First-principles data

| Compound | Space group | Case | Method | Volume [Å³ per atom] | measured |
|---|---|---|---|---|---|
| Ag2CuPO4 | P1, No. 1 | uniaxial strain ε = -1.6% along [001] | SevenNet-l3i5 (machine-learned potential) | 13 | - |
| CsPbInCl6 | P312 | +1.5% biaxial strain in the (0001) plane | HSE06 | 38 | - |
| VP (vanadium phosphide) | I41md, No. 109 | - | PBEsol | 13 | VP (P63/mmc): volume = 13.62 Å³/atom (diffraction) |
| Zr3Se2 | I4/mmm, No. 139 | at 4.5 GPa | r2SCAN+D3(BJ) | 20 | - |
| Ca3Mg6Sb2PAs3 | P31m | - | HSE06 | 25 | - |
| Ta2CrCo | P4/mmm, No. 123 | - | optB86b-vdW | 14 | - |
| Pt3AgCu2Al2 | Pmmm | - | r2SCAN | 14 | - |
| NbCu2 | Immm, No. 71 | - | r2SCAN | 14 | - |
| SnSiC2 | Pmm2, No. 25 | - | r2SCAN+rVV10 | 15 | - |
| La4Bi3Te | Pmmm, No. 47 | - | PET-OMAD-S (machine-learned potential) | 35 | - |
| CaAu2Sn7 | I4/mmm, No. 139 | uniaxial strain ε = +1.5% along [001] | SevenNet-l3i5 (machine-learned potential) | 27 | - |
| Na3N | Pm-3m | - | HSE06 | 26 | volume = 26.37 Å³/atom (293 K, diffraction) |
| PbTaNO2 | P4/mmm, No. 123 | - | SCAN | 13 | - |
| Ca2Au4GaGe3 | P-4m2 | +0.5% uniaxial strain along [001] | PBEsol | 20 | - |
| Ni2AgCuAl6 | P3m1, No. 156 | - | r2SCAN | 15 | - |
| FePt2 | I41/amd, No. 141 | spin-restricted | r2SCAN | 14 | - |